First-principles data

GGA-PBEsol gives sodium germanate (space group Cmc2_1, no. 36) a mean electron effective mass of 0.42 electron masses.
GGA-PBE predicts that SrH4As2O8 (space group P-1, no. 2) has a mean electron effective mass of 0.53 electron masses.
GGA-PBEsol gives KTlH4N2 (space group Pm, no. 6) a mean electron effective mass of 0.48 electron masses.
RPBE predicts that LiNaCo2O4 (space group C2/m) (remark: doubtful) has a mean electron effective mass of 1.38 electron masses.
GGA-PBE predicts that ScIn2Al2N5 (space group R3m) has a mean electron effective mass of 0.20 electron masses.
GGA-PBEsol gives TaSbO5 (space group Amm2, no. 38) (uniaxially strained by -2.4% along [010], zero transverse strain) a mean electron effective mass of 0.49 electron masses.
GLLB-SC predicts that MgCdS2 (space group R-3m, no. 166) has a mean electron effective mass of 0.33 electron masses.
GGA-PBEsol gives TlInSeTe (space group Ima2, no. 46) (under biaxial strain of -1% in the (010) plane) (remark: doubtful: the gap is so narrow that the bands may be inverted) a mean electron effective mass of 0.39 electron masses.
GGA-PBE gives HZO (space group Pc, no. 7) (P = 16 GPa) (remark: doubtful) a mean electron effective mass of 1.66 electron masses.
r²SCAN predicts that Na3V6N11 (space group P4bm, no. 100) has a mean electron effective mass of 1.57 electron masses.
PBE+D3(BJ) predicts that hexagonal cesium cadmium bromide has a mean electron effective mass of 0.33 electron masses.
GGA-PBE gives Sc2In3AlN6 (space group Fmmm) (+0.75% shear strain between [010] and [001]) a mean electron effective mass of 0.12 electron masses.
GGA-PBE predicts that KLiZrS3 (space group Cmcm, no. 63) has a mean electron effective mass of 0.60 electron masses.
DFT-LDA gives Sc2Ge2Te5 (space group P-3m1, no. 164) (under biaxial strain of +1% in the (11-20) plane) (remark: doubtful) a mean electron effective mass of 0.45 electron masses.
GGA-PBE gives Mg2Zn2Si4P3N5 (space group P1, no. 1) (uniaxially strained by -2% along [100]) a mean electron effective mass of 0.63 electron masses.
As measured, unstrained SrTiO3 (I4/mcm) has an electron mass of 1.5 m_e (single crystal, quantum oscillations). mBJ gives tetragonal strontium titanate (under biaxial strain of -2.4% in the (001) plane) a mean electron effective mass of 0.89 electron masses.
r²SCAN gives Ba2SrTi3O9 (space group Cmmm, no. 65) (uniaxially strained by +2.4% along [100]) a mean electron effective mass of 0.63 electron masses.
GGA-PBE gives Na2Be3S4 (space group P-6m2, no. 187) (under biaxial strain of -1.2% in the (0001) plane) a mean electron effective mass of 0.58 electron masses.
MS2 predicts that As2SeTe2 (space group R-3m, no. 166) has a mean electron effective mass of 0.07 electron masses.
r²SCAN gives Ga5PAs4 (space group R3m, no. 160) a mean electron effective mass of 0.07 electron masses.
r²SCAN predicts that Zr3SiO8 (space group P4/mmm, no. 123) (cell parameters taken from Zr3TiO8) has a mean electron effective mass of 0.33 electron masses.
revPBE predicts that Ag2CaO2 (space group C2/c, no. 15) has a mean electron effective mass of 0.83 electron masses.
revTPSS gives Pb4Sn2Nb2O13 (space group Imm2, no. 44) a mean electron effective mass of 0.34 electron masses.
DFT-LDA predicts that RbO4Cl (space group F-43m) has a mean electron effective mass of 0.57 electron masses.
GGA-PBEsol predicts that Ga2AlAs3 (space group Imm2) (+1.5% biaxial strain in the (001) plane) has a mean electron effective mass of 0.05 electron masses.
GGA-PBE predicts that Ga2Al3Sb2As3 (space group Cm, no. 8) has a mean electron effective mass of 0.25 electron masses.
revPBE+D3(BJ) predicts that RbAgO (space group P4/nmm, no. 129) has a mean electron effective mass of 0.52 electron masses.
GGA-PBEsol predicts that GaAl7P8 (space group Pm, no. 6) has a mean electron effective mass of 0.33 electron masses.
GGA-PBE gives Hf2ZrSnO8 (space group P-4m2) a mean electron effective mass of 0.44 electron masses.
GGA-PBEsol predicts that HfZrGe2O8 (space group Amm2, no. 38) (cell parameters taken from HfZrTi2O8) has a mean electron effective mass of 0.23 electron masses.
GGA-PBE gives Li3CaMnP3 (space group R-3, no. 148) (remark: doubtful) a mean electron effective mass of 1.43 electron masses.
GGA-PBEsol gives Li2SbNbO6 (space group P4/m, no. 83) a mean electron effective mass of 0.35 electron masses.